DFT results

r2SCAN+rVV10 run on MgCd2Se3 [Cmc21], (100) surface finished: surface energy = 0.45 J/m²
r2SCAN run on Li2Ir [P-3m1] finished: density = 7.88 g/cm³, energy above competing phases = 107 meV/atom, cohesive energy = 3.58 eV/atom, states at Fermi level = 0.54 per eV per atom
r2SCAN+rVV10 run on α-germanium(II) telluride [R3m] finished: energy of formation = -0.04 eV per atom [experiment: formation enthalpy -49.6 kJ/mol (at 298 K)]
HSE06 run on K6TaNb5O18 [Pmm2] finished: computed band gap with spin-orbit coupling = 2.98 eV
LDA run on Mg6Nb21C26 [Fm-3m] finished: net moment = 0.00 μB per atom
r2SCAN run on La2Hf3 [Cmcm] finished: energy of formation = 0.10 eV per atom
r2SCAN+rVV10 run on In15GaS16 [Pm], (110) surface finished: surface energy = 0.56 J/m²
r2SCAN+rVV10 run on Sr3Sn2Se5 [C2/m] finished: volume = 29.2 Å³ per atom
r2SCAN+U run on Cs2La2Ti3O10 [I4/mmm] finished: energy of formation = -3.29 eV per atom
PBEsol run on La3Mg3Ni2Ga(10-11) surface [P-62m], without spin polarization finished: work function = 3.22 eV
r2SCAN run on Ca2NiSi3(0 1 1) surface [Fddd], without spin polarization finished: surface energy = 1.05 J/m²
r2SCAN run on Ni3In2Si3O12 [Pnma] finished: energy of formation = -2.15 eV per atom
HSE06 run on Ca2Si5N8 [Pmn21] finished: net moment = 0.00 μB per atom
r2SCAN run on Co16Al14SiB [Cmmm] finished: energy of formation = -0.47 eV per atom
r2SCAN+rVV10 run on HgBe3Se4 [I-42m] finished: computed least direct gap = 2.31 eV
r2SCAN run on Ni8Zn3Si13 [F-43m] finished: density = 5.43 g/cm³, energy above competing phases = 10 meV/atom, cohesive energy = 4.62 eV/atom, states at Fermi level = 0.23 per eV per atom